MnPtCl₆ (manganese platinum chloride) (space group R3̄); DFT-PBEsol; mean atomic volume: 21.1 Å³ per atom
Ba₄SrAu₂S₇O (space group Cm), biaxially strained by +1.5% in the (100) plane; DFT-PBEsol; mean atomic volume: 25.8 Å³ per atom
intermetallic Hf₂Sn (space group Cmmm), biaxially strained by +2% in the (100) plane; r2SCAN+rVV10; mean atomic volume: 21.6 Å³ per atom
LiMgVO₄ (lithium magnesium vanadium oxide) (space group Cmcm); PET-OMAD-S (machine-learned potential); mean atomic volume: 10.7 Å³ per atom; vs observed: volume = 10.80 Å³/atom (293 K, diffraction)
ordered SnSe₀.₅Te₀.₅ (space group Pmm2); DFT-PBEsol; mean atomic volume: 29.0 Å³ per atom
Cs₂TaF₄ (cesium tantalum fluoride) (space group Fmmm); r2SCAN+D3(BJ); mean atomic volume: 19.6 Å³ per atom
Co2HfSi2 (space group I4/mmm), +1% biaxial strain in the (110) plane; hybrid DFT (HSE06); mean atomic volume: 13.2 Å³ per atom
SrAgIn (space group Imm2); DFT (r2SCAN); mean atomic volume: 27.6 Å³ per atom
Si4Ge3Sn (space group Pm); hybrid DFT (HSE06); mean atomic volume: 22.7 Å³ per atom
wurtzite InP (space group P6₃mc), biaxially strained by -1.6% in the (112̄0) plane; Vashishta (force field); mean atomic volume: 25.4 Å³ per atom; vs observed: unstrained InP (F-43m): volume = 25.03 Å³/atom (diffraction)
Rb₂SBr₄ (space group I4/mmm); hybrid DFT (HSE06); mean atomic volume: 39.2 Å³ per atom
ordered Mg₀.₅Zn₀.₅BeSe₀.₅S₁.₅ (space group Cm); DFT (r2SCAN); mean atomic volume: 18.3 Å³ per atom
intermetallic Ca₃Mg (space group P6̄m2); DFT (LDA); mean atomic volume: 34.4 Å³ per atom
ordered GeS₀.₂₅Se₀.₂₅Te₀.₅ (space group R3m); DFT (r2SCAN); mean atomic volume: 25.1 Å³ per atom
InGa3Al3P7 (space group R3m); PET-OMAD-S (machine-learned potential); mean atomic volume: 21.0 Å³ per atom
Hf₂ZrNi₄Sb₄ (hafnium zirconium nickel antimonide) (space group I4̄2m); N12; mean atomic volume: 19.2 Å³ per atom
intermetallic ZrTiMoPd (space group F4̄3m); MS-PBEl; mean atomic volume: 16.9 Å³ per atom
intermetallic ScNbMoGa (space group P4mm), biaxially strained by +1% in the (110) plane; DFT (r2SCAN); mean atomic volume: 17.8 Å³ per atom
intermetallic HfVAl₆ (space group P4/mmm); DFT-PBEsol; mean atomic volume: 15.7 Å³ per atom
ordered SrMgSi₀.₅Ge₀.₅ (space group P4mm), -1.5% strain applied along the [110] axis; optB88-vdW; mean atomic volume: 26.2 Å³ per atom
ordered In₀.₇₅Ga₀.₂₅As₀.₅Sb₀.₅ (space group Cm); DFT-PBEsol; mean atomic volume: 29.8 Å³ per atom
KPF₆ (space group R3̄); DFT (r2SCAN); mean atomic volume: 13.0 Å³ per atom; vs observed: KPF6 (Pa-3): volume = 14.32 Å³/atom (diffraction)
BiSeO (space group I4/mmm); MACE-MPA-0 (machine-learned potential); mean atomic volume: 21.2 Å³ per atom
ScGaN2 (space group R-3m), +2.4% uniaxial strain along [11-20]; DFT-PBEsol; mean atomic volume: 10.4 Å³ per atom